DFT results

At the GGA-PBE level, hexagonal Ni2ZrSi (P63/mmc, hexagonal) shows a volume of 14.0 Å³ per atom.
According to r²SCAN, orthorhombic Co5H (C2221, orthorhombic) has a volume of 9.2 Å³ per atom.
According to r²SCAN, monoclinic BaCu(SeO3)2 (C2/c, monoclinic) has a volume of 16.6 Å³ per atom. Experimentally, it has a volume of 16.47 Å³/atom (diffraction).
At the r²SCAN level, Ti4CoGeSb2 (I4/mcm) (no spin) shows a volume of 16.6 Å³ per atom.
At the HSE level, orthorhombic AlBO3 (Pna21, orthorhombic) shows a volume of 9.9 Å³ per atom. As measured, AlBO3 (R-3c) has a volume of 7.91 Å³/atom (diffraction).
At the r2SCAN+rVV10 level, tetragonal TaPO2N2 (I41md, tetragonal) shows a volume of 10.2 Å³ per atom.
At the r²SCAN level, hexagonal CaRh6P4 (P-6m2, hexagonal) shows a volume of 14.1 Å³ per atom.
According to r2SCAN+rVV10, monoclinic In(OH)3 (Cm, monoclinic) has a volume of 9.7 Å³ per atom.
According to r²SCAN, trigonal Li5Zn6Sc3S13 (P3m1, trigonal) has a volume of 18.3 Å³ per atom.
According to r²SCAN, Li8Fe3N6 (P-4m2) has a volume of 9.1 Å³ per atom.
According to GGA-PBE, K5AuP2 (P63/mmc) has a volume of 33.2 Å³ per atom. Measurements on it find a volume of 32.18 Å³/atom (diffraction).
At the r2SCAN+rVV10 level, monoclinic Na2MgSiS4 (Pc, monoclinic) shows a volume of 21.5 Å³ per atom.